Computed values

## Mg3CdZn2O6 (space group P3m1)
PBEsol results
remark: doubtful
mean electronic relative permittivity: 4.475
mean lattice thermal conductivity at 300 K: 15.12 W/(m K)
lattice thermal conductivity across the c axis at 300 K: 20.82 W/(m K)
mean lattice thermal conductivity at 300 K with a single isotope of each element: 16.13 W/(m K)
long-wavelength refractive index (mean over directions): 2.115

## Li2AgPSe2S2 (space group Fmm2)
EV93 results
mean electronic relative permittivity: 5.280
long-wavelength refractive index (mean over directions): 2.298

## InGa4As5 (space group I-4m2)
r²SCAN+D4 results
remark: doubtful
mean electronic relative permittivity: 11.85
long-wavelength refractive index (mean over directions): 3.442

## germanium disulfide (GeS2) (space group I-42d)
r2SCAN results
mean electronic relative permittivity: 5.313
long-wavelength refractive index (mean over directions): 2.305
birefringence (extraordinary less ordinary index): 0.044
experiment: GeS2 (amorphous): refractive index 2.2 (at 589 nm)

## Ba2SrO3 (space group P-3m1)
EV93 results
mean electronic relative permittivity: 3.920
long-wavelength refractive index (mean over directions): 1.980
birefringence (extraordinary less ordinary index): 0.001

## MgZn2Sn3O6 (space group Fmm2)
PBEsol results
mean electronic relative permittivity: 4.968
long-wavelength refractive index (mean over directions): 2.229

## YSc2InN4 (space group I-4m2)
PBEsol results
remark: doubtful
mean electronic relative permittivity: 10.56
long-wavelength refractive index (mean over directions): 3.250

## tin dioxide (SnO2) (space group C2/m)
r²SCAN+D3(BJ) results
mean electronic relative permittivity: 3.782
long-wavelength refractive index (mean over directions): 1.945
experiment: SnO2 (rutile, P42/mnm): electronic permittivity 4; SnO2 (tetragonal, P42/mnm): refractive index 1.997 (293 K)

## LaAgO2 (space group P6_3/mmc)
LDA results
mean electronic relative permittivity: 4.830
long-wavelength refractive index (mean over directions): 2.198
birefringence (extraordinary less ordinary index): -0.046

## orthorhombic barium disilicide (space group Pnma), uniaxial [010] strain of -1%
PBEsol results
remark: doubtful
mean electronic relative permittivity: 14.17
long-wavelength refractive index (mean over directions): 3.764

## Pb3GeS4 (space group Amm2)
PBEsol results
remark: doubtful
mean electronic relative permittivity: 17.36
long-wavelength refractive index (mean over directions): 4.167

## CsK4Cl5 (space group Immm)
LDA results
mean electronic relative permittivity: 2.424
long-wavelength refractive index (mean over directions): 1.557

## Lu2ScF9 (space group R-3)
r2SCAN results
mean electronic relative permittivity: 2.433
long-wavelength refractive index (mean over directions): 1.560
birefringence (extraordinary less ordinary index): 0.006

## Na3LaAc2Te6 (space group C2/m)
r2SCAN results
mean electronic relative permittivity: 5.963
long-wavelength refractive index (mean over directions): 2.442

## SrCd2As2O8 (space group R-3)
PBEsol results
mean electronic relative permittivity: 4.118
long-wavelength refractive index (mean over directions): 2.029
birefringence (extraordinary less ordinary index): -0.002

## RbAlS2 (space group C2/c)
PBEsol results
mean electronic relative permittivity: 3.559
long-wavelength refractive index (mean over directions): 1.887

## Cs4Sn4Br5Cl7 (space group Pm)
PBEsol results
mean electronic relative permittivity: 3.993
long-wavelength refractive index (mean over directions): 1.998

## CaZnSiTe4 (space group I-4)
r2SCAN results
mean electronic relative permittivity: 6.401
long-wavelength refractive index (mean over directions): 2.530

## Sc2InAl2N5 (space group I4mm)
PBEsol results
remark: doubtful
mean electronic relative permittivity: 8.751
long-wavelength refractive index (mean over directions): 2.958

## ScGaZnO4 (space group R3m), (0001)-plane biaxial strain: +0.75%
r²SCAN+D3(BJ)-ATM results
mean electronic relative permittivity: 4.053
long-wavelength refractive index (mean over directions): 2.013
birefringence (extraordinary less ordinary index): -0.033

## BeMg3Te4 (space group P-43m)
PBEsol results
mean electronic relative permittivity: 6.127
long-wavelength refractive index (mean over directions): 2.475
birefringence (extraordinary less ordinary index): 0.000

## PoAlGaTe4 (space group I-4)
BLYP results
mean electronic relative permittivity: 11.44
long-wavelength refractive index (mean over directions): 3.383

## tin disulfide (SnS2) (space group I-42d)
PBEsol results
mean electronic relative permittivity: 5.918
long-wavelength refractive index (mean over directions): 2.433
birefringence (extraordinary less ordinary index): 0.103
experiment: SnS2 (CdI2 type, P-3m1): size of the birefringence 0.69 (single crystal, at 690 nm); SnS2 (P-3m1): electronic permittivity 7.6 (in the basal plane), refractive index 2.16 (at 589 nm, least principal value)

## Mg2CdSe3 (space group Cc)
r2SCAN results
mean electronic relative permittivity: 4.829
long-wavelength refractive index (mean over directions): 2.197